Compound & Space group & Case & lab value & Method & Calculated band gap [eV] \\
\hline
Ga$_{5}$AuZr$_{3}$ & P-62m & - & - & DFT-HSE06 & 0.00 \\
Pb$_{2}$HfSiO$_{8}$ & I-4m2 & - & - & RS-DDH & 2.59 \\
Al$_{2}$GaIn$_{2}$Sb$_{5}$ & I-4m2 & - & - & DFT-HSE06 & 0.99 \\
L12 Pt$_{3}$Ti & - & at 4 GPa & - & DFT-HSE06 & 0.00 \\
MgCd$_{4}$SeTe$_{4}$ & R3m & - & - & DFT-PBEsol & 0.55 \\
BiScKCsTe$_{4}$ & P2/m & - & - & DD-r2SCANH & 2.21 \\
Ba$_{2}$NF & R-3m & +2.4% biaxial strain in the (0001) plane, other dimensions held & - & DFT-HSE06 & 1.91 \\
antiperovskite Sr3NSb & Pm-3m & -3% biaxial strain in the (001) plane, other dimensions held & Sr3NSb (Pm-3m): optical gap 1.15 eV (at an unstated temperature, by diffuse reflectance, on a powder) & HSE12s & 0.73 \\
ZrSi$_{2}$O$_{6}$ & P-31m & - & - & DFT-HSE06 & 5.53 \\
NiCuHf$_{2}$ & Amm2 & on the lattice of Hf2PtNi & - & DFT-HSE06 & 0.00 \\
tin(II) iodide & R-3m & - & SnI2 (C2/m): band gap 2.4 eV & GW (G0W0@PBE) & 2.64 \\
Mg$_{2}$CdS$_{2}$Se & R3m & at 4 GPa & - & DFT-r2SCAN & 2.31 \\
Sc2CuAgSn2S6 & Cm & - & - & CAM-B3LYP & 3.87 \\
GaRh$_{2}$CaSi & I4mm & - & - & HISS+SOC & 0.00 \\
tin(II) bromide & C2/m & -1.5% uniaxial strain along [100] & unstrained SnBr2 (Pnma): band gap 3.4 eV (powder, 300 K, diffuse reflectance) & DD-PBE0+SOC & 2.60 \\
ThSi2-type yttrium disilicide & - & - & YSi2 (phase not stated): band gap 0 eV (metallic, no gap) & SCAN & 0.00 \\
Au$_{3}$Na$_{2}$KSbP & R3m & - & - & DFT-HSE06 & 0.75 \\
Al$_{3}$In$_{3}$NP$_{5}$ & P3m1 & +1.5% uniaxial strain along [1-100], other dimensions held & - & DFT-HSE06 & 0.27 \\
GeSiC$_{2}$ & P-4m2 & +3% biaxial strain in the (001) plane, other dimensions held & - & DFT-HSE06 & 2.50 \\
CaLa3Fe4C4 & I4mm & - & - & HSEsol & 0.00 \\
TlCaI$_{3}$ & P2$_{1}$/m & - & - & DFT-HSE06 & 3.92 \\
Li$_{2}$KF$_{3}$ & Immm & - & - & evGW0@PBEsol & 11.74 \\
La2Pd2ZnHgGa4 & C222 & - & - & DFT (LDA) & 0.00 \\
InSc$_{3}$N$_{4}$ & Pm-3m & at 5 GPa & - & HSE12s & 1.49 \\